Formula & Space group & Theory & Result & experiment \\
\hline
In$_7$AlAs$_3$Sb$_5$ & P3m1 & PET-OMat-S (machine-learned potential) & G$_H$ 19.71 GPa; Young's modulus (Voigt–Reuss–Hill average) 51.06 GPa; elastic constant C$_{11}$ 68.19 GPa; elastic constant C$_{12}$ 31.56 GPa; elastic constant C$_{13}$ 22.53 GPa; elastic constant C$_{33}$ 84.80 GPa & - \\
B2 FeCo & Pm-3m & DFT-LDA & atomic volume 10.6 A^3/atom & volume 11.66 Å³/atom (diffraction) \\